First-principles data

| crystal | symmetry | system | theory | remark | highest Γ-point phonon frequency [cm^-1] | expt. |
|---|---|---|---|---|---|---|
| WVN₂ | Pmm2, No. 25 | - | PET-OMat-S (machine-learned potential) | without LO-TO splitting | 632 | - |
| Hg₅S₄Se | Imm2, No. 44 | - | Stillinger-Weber (force field) | without LO-TO splitting | 346 | - |
| AlInPAs | P3m1, No. 156 | (0001)-plane biaxial strain: -2.4% | PBE | without LO-TO splitting | 391 | - |
| lithium hexafluoroaurate (LiAuF₆) | R3̄, No. 148 | (0001)-plane biaxial strain: +1.6% | SevenNet-0 (machine-learned potential) | without LO-TO splitting | 572 | - |
| GeSi3 | P-4m2 | - | vdW-DF2 | without LO-TO splitting | 459 | Si0.75Ge0.25 (diamond-type random alloy, Fd-3m): highest zone-centre phonon = 502 cm⁻¹ (film, 300 K, Raman scattering) |
| MoWO₆ | Amm2, No. 38 | (001)-plane biaxial strain: +1% | CHGNet 0.3.0 (machine-learned potential) | without LO-TO splitting | 844 | - |
| tetragonal indium monotelluride | I4/mcm, No. 140 | under uniaxial strain of -2.25% in the [110] direction, other dimensions fixed | PBE | without LO-TO splitting | 178 | - |
| MgPbSe₂ | P3m1, No. 156 | - | PET-MAD-S 1.6 (machine-learned potential) | without LO-TO splitting | 273 | - |
| Al₂AsSb | Pmn2₁, No. 31 | - | PBEsol | without LO-TO splitting | 359 | - |
| PdAu | R-3m | +2.4% biaxial strain in the (0001) plane, other dimensions held | PET-MAD-S 1.6 (machine-learned potential) | without LO-TO splitting | 173 | - |
| SnPbRb₂IBr₅ | Pmmm, No. 47 | - | MACE-MPA-0 (machine-learned potential) | without LO-TO splitting | 173 | - |
| rock-salt scandium antimonide | Fm3̄m, No. 225 | +2% strain applied along the [001] axis | LDA | without LO-TO splitting | 231 | - |
| zinc-blende SnSi | - | (111)-plane biaxial strain: -3% | PBEsol | without LO-TO splitting | 362 | - |
| delta-tungsten mononitride | - | (0001)-plane biaxial strain: -1% | PET-MAD-S 1.6 (machine-learned potential) | without LO-TO splitting | 455 | - |
| RuVSi | F4̄3m, No. 216 | - | MACE-MPA-0 (machine-learned potential) | without LO-TO splitting | 292 | - |
| CuBr2 | P-3m1 | - | r2SCAN+rVV10 | without LO-TO splitting | 175 | - |
| Li2BiNbS6 | R-3 | - | SevenNet-l3i5 (machine-learned potential) | without LO-TO splitting | 324 | - |
| TiSe₂O₆ | P2₁/c, No. 14 | (100)-plane biaxial strain: -3% | SevenNet-0 (machine-learned potential) | without LO-TO splitting | 855 | - |
| Sc₂YN₃ | P3̄m1, No. 164 | (0001)-plane biaxial strain: -0.8% | PBE | without LO-TO splitting | 613 | - |
| Ni₃Rh₃Mn₂ | P4̄m2, No. 115 | - | MACE-MPA-0 (machine-learned potential) | without LO-TO splitting | 232 | - |
| MoW | Cmme, No. 67 | (010)-plane biaxial strain: -1% | PBE | without LO-TO splitting | 255 | - |
| Ba₂Mn₂Sb₃Bi | Immm, No. 71 | - | PET-OMat-S (machine-learned potential) | without LO-TO splitting | 197 | - |
| ZnCdTe2 | P-4m2 | - | PBEsol+D3(BJ)+U | without LO-TO splitting | 185 | - |
| Sn₂CuAg | P3̄m1, No. 164 | - | SevenNet-0 (machine-learned potential) | without LO-TO splitting | 170 | - |